Formula	Space group	System	Functional	Remark	Maximum zone-center phonon frequency (no LO-TO splitting) [1/cm]	measured
cubic HgAg3	Pm-3m	-	CHGNet 0.3.0 (machine-learned potential)	without LO-TO splitting	84	-
InAlAsSb	P-4m2	-	PBEsol	without LO-TO splitting	330	-
Zr3Si3N8	P-6	-	PBE	without LO-TO splitting	932	-
hexagonal WMoSe2Te2	P-6m2	+1.2% (0001) biaxial strain	rev-vdW-DF2	without LO-TO splitting	325	-
wurtzite indium nitride	-	sheared by +0.75% between the [11-20] and [0001] axes	PBEsol	without LO-TO splitting	561	InN (F-43m): highest zone-centre phonon = 457 cm⁻¹ (film, Raman scattering)
cubic SnPb3Te4	Pm-3m	-	PBEsol	without LO-TO splitting	86	Sn0.25Pb0.75Te (alloy, Fm-3m): highest zone-centre phonon = 35.7 cm⁻¹ (film, 300 K, infrared reflectivity)
rhombohedral LaLuScAlO6	R3	-	MACE-MPA-0 (machine-learned potential)	without LO-TO splitting	642	-
trigonal SnGe3	P-3m1	+1.6% (0001) biaxial strain	PBEsol	without LO-TO splitting	264	-
tetragonal TiTaAl6	P4/mmm	-	PBEsol	without LO-TO splitting	356	-
orthorhombic SrAg2ZrTe4	Cmm2	-	SevenNet-l3i5 (machine-learned potential)	without LO-TO splitting	220	-
zinc-blende CdSe	F-43m	+0.75% biaxial strain in the (111) plane	PBE+D4	without LO-TO splitting	167	unstrained CdSe (zincblende, F-43m): zone-centre TO phonon = 169 cm⁻¹ (300 K)
orthorhombic MnNiF4	Cmmm	-	PET-OMat-S (machine-learned potential)	without LO-TO splitting	483	-
orthorhombic In5AlSb6	Immm	-	PET-OMat-S (machine-learned potential)	without LO-TO splitting	206	-
triclinic ZrSn2Si3O12	P1	-	SevenNet-l3i5+D3(BJ) (machine-learned potential)	without LO-TO splitting	1065	-
hexagonal beryllium	P63/mmc	-0.8% (0001) biaxial strain	PBEsol	without LO-TO splitting	710	-
monoclinic BiSb3S6	Cm	-	MACE-MPA-0+D3(BJ) (machine-learned potential)	without LO-TO splitting	282	-
tetragonal Ca2TiSnO6	P4/mmm	-	PBEsol	without LO-TO splitting	836	-
tetragonal Pb2F2ClBr	P4mm	+3% [100] uniaxial strain	PBE	without LO-TO splitting	263	-
cubic Cd4Te3Se	P-43m	+3% (111) biaxial strain	LDA	without LO-TO splitting	166	-
orthorhombic PbPd3Se4	Pmmm	-	MACE-MPA-0 (machine-learned potential)	without LO-TO splitting	239	-
trigonal tellurium	P3121	-	PBE+D3	without LO-TO splitting	137	highest zone-centre phonon = 142 cm⁻¹ (crystalline tellurium, Raman scattering)
cubic MgLi2	Fd-3m	+2% biaxial strain in (001), no Poisson relaxation	SevenNet-0 (machine-learned potential)	without LO-TO splitting	431	-
cubic AuAgCd2	Fm-3m	-	PET-OMat-S (machine-learned potential)	without LO-TO splitting	117	-
orthorhombic WNbSi2	Immm	-	PET-OMat-S (machine-learned potential)	without LO-TO splitting	387	-